| crystal | space group | system | method | remark | result | expt. |
|---|---|---|---|---|---|---|
| Y2C | P6_3/mmc, #194 | - | SOGGA | - | volume 22.5 Å³/atom | Y2C (R-3m): volume = 22.71 Å³/atom (diffraction) |
| Ag2FeSnS4 | Fmm2, #42 | - | PBEsol | - | net magnetic moment 0.00 μB/atom | - |
| KAg3HfSe4 | P-43m, #215 | - | PBEsol | - | calculated smallest direct gap 1.697 eV | - |
| Cu2ZnZrSe4 | I-42m | - | PBEsol | - | formation energy -0.59 eV/atom | - |
| YLu3B4 | Cm, #8 | - | r2SCAN | - | density 8.003 g/cm³; mean distance to the nearest neighbour 2.132 Å; lattice constant a 6.940 Å; lattice constant b 6.327 Å; lattice constant c 6.448 Å; β of the conventional cell 105.6 ° | - |
| GeS2 | Pa-3, #205 | - | r2SCAN+D3(BJ) | - | formation energy -0.04 eV/atom | GeS2 (phase not stated): formation enthalpy = -125.4 kJ/mol (298 K) |
| IrWO4 | I4_1md, #109 | - | HISS | - | net magnetic moment 0.17 μB/atom | - |
| La2PtPdP2 | P-6m2, #187 | - | PBEsol | - | elastic constant C33 145.1 GPa; elastic constant C44 45.10 GPa; Poisson's ratio (Hill average) 0.320; longitudinal speed of sound in a polycrystal 4.630 km/s; transverse speed of sound in a polycrystal 2.382 km/s; elastic Debye temperature 290.3 K | - |
| Mg4SeTe3 | P-4m2 | - | r2SCAN | - | density 3.654 g/cm³; mean distance to the nearest neighbour 2.724 Å; lattice constant a 4.490 Å; lattice constant c 12.60 Å; mean distance from the Mg site to its 4 nearest neighbours 2.744 Å | - |
| MgLa4Al | P4/mmm, #123 | - | HSE06 | doubtful: it includes the strain energy of another functional's geometry | formation energy -0.17 eV/atom | - |
| ilmenite-type ZnSiO3 | - | uniaxial strain ε = -0.75% along [1-100] | HSE06 | without LO-TO splitting | highest zone-center phonon frequency 807 cm-1 | - |
| Sc3Ni6Zn2In | Immm, #71 | - | PBEsol | doubtful: the average over energy may be far from the value at the Fermi level itself, and can even change the other way | density of states within about 0.4 eV of the Fermi level 0.669 states/eV per atom | - |
| VSnO4 | I4_1md, #109 | - | HSE06 | - | volume 10.8 Å³/atom | - |
| AgCuGa2 | I-4m2, #119 | - | PET-OMat-S (machine-learned potential) | - | volume 15.8 Å³/atom | - |
| Pd | Fm-3m, #225 | uniaxial strain ε = +3.6% along [110] | r2SCAN | - | phonon-limited resistivity at 300 K 9.5 μΩ cm | unstrained Pd (Fm-3m): resistivity = 10.7 μΩ cm (293 K) |
| VMo | P4/nmm | - | WC | - | density of states within about 0.2 eV of the Fermi level 0.736 states/eV per atom; mean Fermi velocity 5.636 10⁵ m/s | - |